## MgLaPd$_{2}$ (R$\bar{3}$m, rhombohedral)
PET-MAD-S 1.6 (machine-learned potential) results
volume: 21.6 Å³ per atom

## SrMg$_{2}$Nb$_{2}$O$_{8}$ (R3m, rhombohedral)
r²SCAN-L results
volume: 13.9 Å³ per atom

## Li9NS3 (Pm-3m)
HSE06 hybrid DFT results
volume: 12.5 Å³ per atom

## AuCd-type MoPt, ε_[100] = -0.5%, uniaxial
PET-MAD-S 1.6 (machine-learned potential) results
volume: 15.1 Å³ per atom

## Co$_{2}$Pd$_{3}$Ni$_{2}$ (R3m, rhombohedral)
EAM (force field) results
volume: 12.9 Å³ per atom

## Ca$_{2}$ZrPdO$_{6}$ (Fm$\bar{3}$m, cubic)
HSE06 hybrid DFT results
volume: 12.5 Å³ per atom

## MnPd (P4/mmm), at 6 GPa
r2SCAN meta-GGA results
remark: not the ground state; doubtful: it relaxed to a cell whose proportions differ from the given one's by over 8%
volume: 14.5 Å³ per atom
measured: MnPd (P4/mmm) at ambient pressure: volume = 14.84 Å³/atom (diffraction)

## Pb$_{6}$S$_{2}$SeTe$_{3}$ (Pmmm, orthorhombic), (001) in-plane biaxial strain of +0.75%
HSE06 hybrid DFT results
volume: 31.7 Å³ per atom

## LaPt$_{3}$ (Pm$\bar{3}$m, cubic)
rSCAN results
volume: 18.7 Å³ per atom
measured: volume = 16.91 Å³/atom (diffraction)

## SO2 (Aea2), at 0.5 GPa
DFT-LDA results
volume: 13.7 Å³ per atom
measured: SO2 (Aea2) at ambient pressure: volume = 18.45 Å³/atom (143 K, diffraction)

## Ba4Ta2O9 (P63/m), -1.2% uniaxial strain along [1-100]
r2SCAN meta-GGA results
volume: 17.7 Å³ per atom
measured: unstrained Ba4Ta2O9 (P63/m): volume = 17.83 Å³/atom (diffraction)

## Zr$_{5}$Tl (Cmmm, orthorhombic), (010) in-plane biaxial strain of +1.6%
GGA-PBEsol results
volume: 22.1 Å³ per atom